First-principles data

Q: What does GFN1-xTB (tight binding) give for Ge5 Si3 [Cm, no. 8] (-3% uniaxial strain along [010])?
A: The ΔE vs. the undeformed cell is 7.440 meV atom⁻¹ and the applied uniaxial stress (σ > 0 for tension) is -3.351 GPa.

Task: estimate the DFT-PBEsol result for vanadium trioxide (V₂O₃) [R3̄m, no. 166] (-0.8% biaxial strain in the (0001) plane).
Answer: unit-cell parameter a 5.976 Å, c-axis lattice parameter 8.875 Å, volumetric mass density 2.720 g/cc, average nearest-neighbor distance 1.754 Å, shortest V–neighbor distance in the first coordination shell 1.754 Å and maximum first-shell bond length around vanadium 1.754 Å
Experiment gives unstrained V2O3 (R-3c) a density of 4.85 g/cm³.

Q: What does DFT (LDA) give for AlH3 [R-3c]?
A: The average electron effective mass is 0.31 m_0.

Q: What does r2SCAN+rVV10 give for O9 Pb3 Ti1 Zr2 [Cmmm, no. 65]?
A: The calculated min. direct gap is 2.925 eV.

Task: estimate the DFT-PBE result for alpha-Sr₂CrO₄ [I4/mmm, no. 139].
Answer: heat of formation -2.54 eV per atom

Q: What does PET-MAD-S 1.6 (machine-learned potential) give for Mg1 Ti1 [R3̄m, no. 166]?
A: The average volume per atom is 18.9 Å^3/atom.

Q: What does DFT-PBEsol give for hexagonal silver nickel oxide [P6₃/mmc, no. 194]?
A: The total magnetic moment per atom is 0.20 μB/atom.

Task: estimate the MACE-MPA-0+D3(BJ) (machine-learned potential) result for Cl1 I3 In4 [P3m1, no. 156].
Answer: heat of formation -0.66 eV per atom

Task: estimate the HSE06@PBE result for CsLuC2O6 [C2/c] (+2% uniaxial strain along [100]).
Answer: calculated min. direct gap 6.728 eV

Q: What does DFT-PBEsol give for S1 Se4 Sn3 Te1 [Cm, no. 8] (on the lattice of Pt3TeSSe4)?
A: The density of states N(E) averaged over approximately EF ± 0.2 eV is 0.293 states/eV per atom.

Task: estimate the PBEsol+U result for Cu4ScGa3O8 [P-3m1].
Answer: average electron effective mass 0.46 m_0

Task: estimate the DFT-r2SCAN result for C1 N1 Nb1 Ta1 [Pmm2, no. 25].
Answer: density of states N(E) averaged over approximately EF ± 0.2 eV 0.524 states/eV per atom and avg. Fermi velocity vF 3.760 10⁵ m/s

Task: estimate the DFT-PBEsol result for Nb1 P1 S1 [Immm, no. 71] (+0.5% uniaxial strain along [100]).
Answer: unit-cell parameter a 3.413 Å, b-axis lattice constant 4.682 Å, c-axis lattice parameter 11.87 Å, volumetric mass density 5.462 g/cc, average nearest-neighbor distance 2.448 Å and shortest P–neighbor distance in the first coordination shell 2.224 Å
As measured, Nb1 P1 S1 (Immm) has a = 3.438, b = 4.725, c = 11.88 Å (diffraction, on the paper's own axes). As measured, unstrained Nb1 P1 S1 (Immm) has a density of 5.29 g/cm³ (powder).

Q: What does PBE+D3 give for Ba1 Cd2 S3 [Cmmm, no. 65]?
A: The density of states N(E) averaged over approximately EF ± 0.2 eV is 0.066 states/eV per atom.

Task: estimate the revTPSS result for merenskyite (palladium ditelluride) (at 6 GPa).
Answer: density of states N(E) averaged over approximately EF ± 0.2 eV 0.445 states/eV per atom and avg. Fermi velocity vF 7.161 10⁵ m/s

Q: What does SCAN give for RuPt2Ni [P4/mmm] (-1.2% uniaxial strain along [110])?
A: The density of states N(E) averaged over approximately EF ± 0.2 eV is 1.332 states/eV per atom, the ΔE vs. the undeformed cell is 2.875 meV atom⁻¹ and the applied uniaxial stress (σ > 0 for tension) is -5.718 GPa.